Computed values

When Ti₃Nb₃Ir₂ in Pmm2 is calculated with PBEsol (remark: without LO-TO splitting), the highest phonon wavenumber at q = 0 (without LO–TO splitting) is 332 cm-1.

When Nb₃P₄ in Immm is calculated with PBEsol (remark: without LO-TO splitting), the highest phonon wavenumber at q = 0 (without LO–TO splitting) is 686 cm-1.

When Cs₂CuRhF₆ in Fm3̄m is calculated with PET-MAD-S 1.6 (machine-learned potential) (remark: without LO-TO splitting), the highest phonon wavenumber at q = 0 (without LO–TO splitting) is 402 cm-1.

When Mg₃Hg₃Se₂Te₄ in P3m1 is calculated with MACE-MPA-0 (machine-learned potential) (remark: without LO-TO splitting), the highest phonon wavenumber at q = 0 (without LO–TO splitting) is 276 cm-1.

We ran PBEsol on Nb2RuTi3 in P63/mmc (remark: without LO-TO splitting) and found that its highest phonon wavenumber at q = 0 (without LO–TO splitting) is 395 cm-1.

We ran PET-OMAD-S+D3(BJ) (machine-learned potential) on C₁₄H₁₂N₂O₄ in P1̄ (at 6 GPa) (remark: without LO-TO splitting) and found that its highest phonon wavenumber at q = 0 (without LO–TO splitting) is 3166 cm-1.

When C₁₂H₁₄N₄O₆Zn in P1̄ (at 2 GPa) is calculated with rVV10 (remark: without LO-TO splitting), the highest phonon wavenumber at q = 0 (without LO–TO splitting) is 3267 cm-1.

When Ag2InBiI6 in R3 is calculated with PBEsol (remark: without LO-TO splitting), the highest phonon wavenumber at q = 0 (without LO–TO splitting) is 139 cm-1.

We ran PBEsol on PtCoAl in P6₃/mmc (remark: without LO-TO splitting) and found that its highest phonon wavenumber at q = 0 (without LO–TO splitting) is 366 cm-1.

We ran rVV10 on C₈O₄Se₂ in Pca2₁ (remark: without LO-TO splitting) and found that its highest phonon wavenumber at q = 0 (without LO–TO splitting) is 1758 cm-1.

We ran PBEsol on W₃Mo₃Ni₂ in P4mm (remark: without LO-TO splitting) and found that its highest phonon wavenumber at q = 0 (without LO–TO splitting) is 257 cm-1.

We ran optB88-vdW on K₂CAs₂ in C2/m (remark: without LO-TO splitting) and found that its highest phonon wavenumber at q = 0 (without LO–TO splitting) is 1056 cm-1.

When Mn₂Fe₃Pt₂Ni₃ in P4/mmm is calculated with PBEsol (remark: not the ground state; without LO-TO splitting), the highest phonon wavenumber at q = 0 (without LO–TO splitting) is 282 cm-1.

When Tl₅AgO₂Te in P4/mmm is calculated with MACE-MPA-0 (machine-learned potential) (remark: without LO-TO splitting), the highest phonon wavenumber at q = 0 (without LO–TO splitting) is 464 cm-1.

When Li₄NCl in R3̄m (under biaxial strain of -1.5% in the (101̄0) plane) is calculated with PBEsol (remark: without LO-TO splitting), the highest phonon wavenumber at q = 0 (without LO–TO splitting) is 640 cm-1.

When Hf₃Cr₂C₂N₃ in R3m is calculated with MACE-MPA-0 (machine-learned potential) (remark: without LO-TO splitting), the highest phonon wavenumber at q = 0 (without LO–TO splitting) is 599 cm-1.

We ran r2SCAN+D3(BJ) on thiourea (CH4N2S) in Pnma (at 3 GPa) (remark: without LO-TO splitting) and found that its highest phonon wavenumber at q = 0 (without LO–TO splitting) is 3541 cm-1. Measurements on CH4N2S (Pnma) at ambient pressure find a highest zone-centre phonon of 3377 cm⁻¹ (powder, FTIR transmission).

We ran PET-OMat-S (machine-learned potential) on W₂MoNi in Fm3̄m (remark: without LO-TO splitting) and found that its highest phonon wavenumber at q = 0 (without LO–TO splitting) is 213 cm-1.

We ran PET-OMat-S (machine-learned potential) on In₂SiSTe₂ in I4mm (remark: without LO-TO splitting) and found that its highest phonon wavenumber at q = 0 (without LO–TO splitting) is 377 cm-1.

When Sr₂SnH₈ in C2/m is calculated with PET-MAD-S 1.6+D3(BJ) (machine-learned potential) (remark: without LO-TO splitting), the highest phonon wavenumber at q = 0 (without LO–TO splitting) is 1772 cm-1.

We ran MACE-MPA-0 (machine-learned potential) on TaWFe₂Co₈ in P4̄m2 (remark: without LO-TO splitting) and found that its highest phonon wavenumber at q = 0 (without LO–TO splitting) is 394 cm-1.

When C₉H₅N in P1̄ (at 1 GPa) is calculated with r2SCAN+D3(BJ) (remark: without LO-TO splitting), the highest phonon wavenumber at q = 0 (without LO–TO splitting) is 3220 cm-1.

When W₃C₂ in Cmcm is calculated with HISS (remark: without LO-TO splitting), the highest phonon wavenumber at q = 0 (without LO–TO splitting) is 785 cm-1.

We ran MACE-MPA-0+D3(BJ) (machine-learned potential) on C2H6Hg2O6S2 in C2/c (at 3 GPa) (remark: without LO-TO splitting) and found that its highest phonon wavenumber at q = 0 (without LO–TO splitting) is 3112 cm-1.

When BaZnSn₃ in I4mm is calculated with SevenNet-l3i5 (machine-learned potential) (remark: without LO-TO splitting), the highest phonon wavenumber at q = 0 (without LO–TO splitting) is 127 cm-1.

We ran MACE-MPA-0 (machine-learned potential) on Ti₂Ni₃Cu₃ in R32 (remark: without LO-TO splitting) and found that its highest phonon wavenumber at q = 0 (without LO–TO splitting) is 311 cm-1.

We ran PET-OMat-S (machine-learned potential) on Fe₂Mn in Cmcm (remark: without LO-TO splitting) and found that its highest phonon wavenumber at q = 0 (without LO–TO splitting) is 262 cm-1.

When Sr₂CaIrS₆ in P2₁/c is calculated with MACE-MPA-0 (machine-learned potential) (remark: without LO-TO splitting), the highest phonon wavenumber at q = 0 (without LO–TO splitting) is 400 cm-1.

When Pb₂TeS in P4/mmm is calculated with r2SCAN (remark: without LO-TO splitting), the highest phonon wavenumber at q = 0 (without LO–TO splitting) is 86 cm-1.

When Au7Zn2 in P-31m is calculated with SevenNet-l3i5 (machine-learned potential) (remark: without LO-TO splitting), the highest phonon wavenumber at q = 0 (without LO–TO splitting) is 176 cm-1.

When L12 uranium trialuminide ([001] axis strained uniaxially by +1.5%) is calculated with HSE06 (remark: not the ground state; doubtful; without LO-TO splitting), the highest phonon wavenumber at q = 0 (without LO–TO splitting) is 265 cm-1.

When La₂CdS₄ in Fd3̄m is calculated with SevenNet-0 (machine-learned potential) (remark: without LO-TO splitting), the highest phonon wavenumber at q = 0 (without LO–TO splitting) is 285 cm-1.